Computed values

| Compound | Symmetry | Case | Method | Remark | Result | experimental value |
|---|---|---|---|---|---|---|
| AlRuMnTa | F-43m | biaxial ε∥ = -1%, (001) plane | DFT (LDA) | - | calculated band gap 0.0 eV | - |
| GaIn3PSb2As | Pmm2 | uniaxially strained by -3% along [001] | PET-OMat-S (machine-learned potential) | - | volume 30 Å³ per atom | - |
| Pb2LaNaO6 | I-42m | - | DFT (PBE) | doubtful: it includes the strain energy of another functional's geometry | formation energy -1.5 eV per atom | - |
| NbMoS3Se | P3m1 | at 3 GPa | r²SCAN+D3(BJ) | - | calculated band gap 0.0 eV | - |
| K8LiAlP4 | C2/m | +1.5% biaxial strain in the (010) plane | DFT (PBE) | - | longest distance from P to its first shell of neighbours 2.364 Å; strain normal to the (010) plane -0.816 % | - |
| TaNiSi2 | I4/mmm | - | DFT (LDA) | - | calculated band gap 0.0 eV | - |
| calcium nitride fluoride | P-3m1 | - | hybrid DFT (HSE06) | - | calculated smallest direct gap 2.551 eV | - |
| LaAlO3 | Imma | - | DFT (PBEsol) | - | volume 11 Å³ per atom | LaAlO3 (Pm-3m): volume = 11.08 Å³/atom (diffraction) |